ZrTiSiGe (Pm), +0.75% biaxial strain in the (001) plane
functional: PBEsol
mean density of states in a window of roughly ±0.2 eV centred on E_F: 0.276 states/eV per atom
E_strain: 1.186 meV per atom
average in-plane stress (tensile positive): 1.887 GPa

In₃GaN₄ (Pm), +0.8% uniaxial strain along [010]
functional: PET-OMat-S (machine-learned potential)
volume per atom: 15.0 Å^3/atom

SiS2-type BeCl₂, -1% biaxial strain in the (100) plane
functional: GW (G₀W₀@PBE)
calculated band gap E_g: 9.28 eV

Pb2Ge2C (Cm), on the lattice of Sn2Ge2C
functional: PBE
mean distance to the closest neighbouring atom: 2.260 Å

Ti₂Nb₂CN₃ (Pmmm), +1% uniaxial strain along [010], other dimensions held
functional: optB88-vdW
mean density of states in a window of roughly ±0.2 eV centred on E_F: 0.409 states/eV per atom

double perovskite Ba₂CoMoO₆
functional: HSEsol
remark: not the ground state
largest on-site spin moment: 2.715 μ_B
experimental value: ordered moment = 2 μB (for Co, 4 K, neutron diffraction)

BaSrTi₂O₆ (Cm), +2% biaxial strain in the (001) plane
functional: rigid-ion Morse (force field)
remark: doubtful
volume per atom: 12.7 Å^3/atom

InGaN₂ (Cm)
functional: PBE
average electron effective mass: 0.07 m₀

Cu₂InAlSe₄ (P3̄m1)
functional: PBEsol+D3
harmonic mean of the directional hole effective masses: 0.549 m₀

C14 MgZn₂
functional: MACE-MPA-0 (machine-learned potential)
volume per atom: 16.5 Å^3/atom
experimental value: volume = 16.23 Å³/atom (diffraction)

CoAgAl₂ (P4/mmm)
functional: rVV10
total magnetic moment per atom: 0.13 μ_B/atom

Fe₄Co (Fmmm)
functional: PBEsol
near-E_F spin polarization: 7.33 %
largest on-site spin moment: 2.476 μ_B

Bi₂RuAlO₆ (P4/mmm)
functional: CHGNet 0.3.0 (machine-learned potential)
volume per atom: 11.9 Å^3/atom

VMn (Pm-3m), +5.4% shear strain between [001] and [110]
functional: TPSS
average band velocity magnitude at E_F: 5.438 10⁵ m/s
E_strain: 11.48 meV per atom
shear stress component: 5.745 GPa

Y₄AsO₄Cl (P2/m), -0.5% uniaxial strain along [010]
functional: LDA
harmonic mean of the directional hole effective masses: 0.642 m₀
E_strain: 0.192 meV per atom
σ_uniaxial (tensile > 0): -0.783 GPa

TiWN₂ (P6̄m2)
functional: PBEsol
formation energy: -1.19 eV/atom

WMoS₂Se₂ (P3m1), -2% uniaxial strain along [11-20]
functional: PBE+D3(BJ)
calculated minimum direct band gap: 0.801 eV
experimental value: WMoS2Se2 (alloy, P63/mmc): optical gap = 1.74 eV (nanostructure, UV-Vis absorbance)

HfN (P6₃/mmc)
functional: PBE
volume per atom: 11.7 Å^3/atom
experimental value: HfN (Fm-3m): volume = 11.53 Å³/atom (diffraction)

Pb₂Ti₂P₃Cl₃ (P6̄m2)
functional: PET-MAD-S 1.6 (machine-learned potential)
formation energy: -0.76 eV/atom

TiTaGe₂ (Pmm2)
functional: PBEsol
calculated band gap E_g: 0.00 eV

CoPt₃GeSi₃ (Pm)
functional: r2SCAN
mean density of states in a window of roughly ±0.2 eV centred on E_F: 0.262 states/eV per atom

YAl2N3 (Cm)
functional: HSE06@PBE
calculated minimum direct band gap: 3.902 eV

Fe₃Au₃O₈ (R32)
functional: AM05
mean density of states in a window of roughly ±0.4 eV centred on E_F: 0.623 states/eV per atom
near-E_F spin polarization: -50.02 %
largest on-site spin moment: 2.397 μ_B

cubic ZrO₂ (Fm3̄m)
functional: LDA
calculated band gap E_g: 3.27 eV
experimental value: band gap = 5.8 eV (cubic fluorite, indirect)

LiAgCl₂ (P4/mmm)
functional: PBEsol
K_0: 48 GPa

PbTiO2Te (P4mm)
functional: PBEsol
volume per atom: 19.1 Å^3/atom

Zr₂TiSiO₈ (Cmmm), -3% uniaxial strain along [100]
functional: r2SCAN
remark: doubtful
average electron effective mass: 1.96 m₀

In₂TeSe, 2D form, -2% biaxial strain in its plane
functional: PET-OMat-S (machine-learned potential)
remark: without LO-TO splitting
ω_max(Γ): 208 cm-1

AuAlCl₄ (R3̄m)
functional: r2SCAN+D3(BJ)-ATM+SOC
mean density of states in a window of roughly ±0.2 eV centred on E_F: 0.931 states/eV per atom

Co₂Pd (I4/mcm)
functional: PBEsol
mean density of states in a window of roughly ±0.2 eV centred on E_F: 1.225 states/eV per atom
near-E_F spin polarization: -77.04 %
largest on-site spin moment: 1.861 μ_B

Ge₄SSe₃ (Pm), -2% biaxial strain in the (001) plane
functional: PBE0
calculated minimum direct band gap: 1.982 eV

HgZn3S4 (P-4m2), -2.4% biaxial strain in the (001) plane
functional: PBEsol
E_strain: 6.004 meV per atom
average in-plane stress (tensile positive): -1.986 GPa